Simulation summary

DD-RSH-CAM predicts that monoclinic AlNbO4 (C2/m) has a calculated electronic band gap of 6.81 eV.

HSE06+D3(BJ) gives C₁₆H₆S₆ (C2/c) an electron effective mass of 2.95 mₑ.

DFT (PBEsol) gives δ-Lu₆O₁₂U an average volume per atom of 13.2 Å3/atom.

r2SCAN+D3(BJ) predicts that C₅H₅BO₄ (P2₁/c) (ε_biax = -1.2% in the (001) plane) has a calculated direct band gap of 2.719 eV.

DFT (PBEsol) gives CoInNi₂Sb (P6̄m2) (remark: without LO-TO splitting) a highest optical phonon frequency at Γ of 303 cm^-1.

r2SCAN+rVV10 predicts that Ni₃Pb₄Pt₂ (P3m1) has a calculated electronic band gap of 0.00 eV.

MACE-MPA-0 (machine-learned potential) predicts that Ca₅O₁₅Sb₃Ta (P3m1) has an average volume per atom of 13.2 Å3/atom.

HSE06+D3 predicts that Ca₂Cl₂OS (C2) has a cell length a of 7.093 Å, a b-axis length of 4.370 Å, a lattice constant c of 8.930 Å, a volumetric mass density of 2.389 g/cm3, an average nearest-neighbor distance ⟨dNN⟩ of 2.230 Å and a lattice parameter β (conventional cell) of 90.74 °.

MS1 predicts that Hf₂S₄Te₂V (Cm) has a near-Fermi-level density of states (DOS, window half-width ≈ 0.2 eV) of 0.318 states/eV per atom, a spin polarisation in the vicinity of the Fermi level of 52.85 % and a maximum spin magnetic moment on a single atom of 1.590 μB.

DFT (PBEsol) gives MnO₆SSr (P312) a maximum spin magnetic moment on a single atom of 2.642 μB, a MAE per atom (> 0 for easy axis) of 0.014 meV/atom, a magnetocrystalline anisotropy energy per unit volume (positive values favor an easy axis) of 0.194 MJ/m³ and an atomic orbital magnetic moment (most magnetic element) of -0.019 μB.

PBEsol+SOC gives VPtAl (P63/mmc) (spins ferromagnetic) (remark: doubtful) a maximum spin magnetic moment on a single atom of 0.150 μB.

r2SCAN+D3(BJ) gives Ag₆AsPS₆ (R3) a hole effective mass mh* harmonically averaged over directions of 0.515 mₑ.

v2-sregTM predicts that nickel digermanide (Cmce) has a near-Fermi-level density of states (DOS, window half-width ≈ 0.4 eV) of 0.372 states/eV per atom.

PET-OMat-S (machine-learned potential) gives MoO₆Sc₂ (I4̄2m) a lowest ω_opt(Γ) (< 0 if imaginary) of 96.92 cm^-1.

DFT (PBEsol) predicts that Ba₃CdO₄ (Cmmm) has a Debye temperature from elastic wave velocities of 250.0 K.

DFT (r2SCAN) gives plutonium (Fddd) (ε_biax = +3.6% in the (010) plane) (remark: doubtful) a cell length a of 3.744 Å and a lattice constant c of 7.110 Å.

r2SCAN+D3(BJ) gives lutetium sesquitelluride (R3̄m) an electron effective mass of 0.37 mₑ.

SevenNet-0 (machine-learned potential) gives TiNbPt14 (P-1) a GH of 42.19 GPa, a Young's modulus E in the Hill approximation of 119.1 GPa, a Poisson's ratio (Voigt–Reuss–Hill average) of 0.412, a polycrystalline P-wave velocity of 3.853 km s⁻¹, a speed of sound (shear waves, polycrystal) of 1.492 km s⁻¹ and a Debye temperature from elastic wave velocities of 201.0 K.

HISS gives Al₃Ni₃Ru₂Si₂ (Amm2) (ε_biax = +2% in the (001) plane) an average volume per atom of 12.1 Å3/atom.

GW (G0W0 from HSE06) gives Cl₃OP (Pmn2₁) a reflectance (589 nm) of 4.183 %, a real part of the complex refractive index at 589 nm of 1.514, an optical extinction coefficient at a wavelength of 589 nm of 0.000, a real part of the complex refractive index at 193 nm of 1.616 and an optical extinction coefficient at a wavelength of 193 nm of 0.000.

BEEF-vdW predicts that Hg₃MgS₄ (Amm2) ([001]–[010] shear strain: +2.4%) has a ΔE vs. the undeformed cell of 1.062 meV/atom and a shear component of the stress tensor of 0.532 GPa.

MACE-MPA-0 (machine-learned potential) predicts that CdPb4Se5 (I4/mmm) (+1% biaxial strain in the (110) plane) has a ΔE vs. the undeformed cell of 1.705 meV/atom and a mean in-plane normal stress in the tension-positive convention of 0.912 GPa.

rev-vdW-DF2 gives Bi₂Sb₂Sc₂Te₉ (Cm) (2 GPa) a hole effective mass mh* harmonically averaged over directions of 0.181 mₑ.

PET-MAD-S 1.6 (machine-learned potential) predicts that ClF₂NaSn (P2₁/m) has a bulk modulus B of 28 GPa.

As measured, unstrained CuInSe2 (I-42d) has a volume of 24.29 Å³/atom (diffraction). DFT (PBEsol) predicts that copper indium selenide (R3̄m) (ε_biax = -1.5% in the (0001) plane) has an average volume per atom of 19.3 Å3/atom.

r2SCAN+rVV10 gives CoInMgZr (F4̄3m) a calculated electronic band gap of 0.51 eV.

hybrid DFT (HSE06) gives Al3GaBP5 (Cm) (-1% uniaxial strain along [001]) a cell length a of 19.52 Å, a b-axis length of 3.718 Å, a lattice constant c of 5.255 Å, a volumetric mass density of 2.859 g/cm3, an average nearest-neighbor distance ⟨dNN⟩ of 2.208 Å and a shortest B–neighbor distance in the first coordination shell of 1.982 Å.

When LaHfNO2 (Pnma) is measured, the band gap is 3.35 eV. AM05 gives LaHfNO2 (Pmma) a calculated direct band gap of 1.277 eV.

DFT (PBEsol) gives Ba₂CoCuN (P4/mmm) a bulk modulus B of 64 GPa.

MEAM (force field) predicts that Fe₃Mn (R3̄m) has a single-crystal elastic constant C44 of 66.72 GPa, a Poisson's ratio (Voigt–Reuss–Hill average) of 0.291, a polycrystalline P-wave velocity of 5.910 km s⁻¹, a speed of sound (shear waves, polycrystal) of 3.208 km s⁻¹ and a Debye temperature from elastic wave velocities of 467.1 K.

WC gives IrNbPb (F4̄3m) an electron effective mass of 0.23 mₑ.

DFT (PBEsol) gives Ba₄CaTe₅ (R3̄m) (ε_biax = +1.5% in the (0001) plane) an average volume per atom of 40.1 Å3/atom.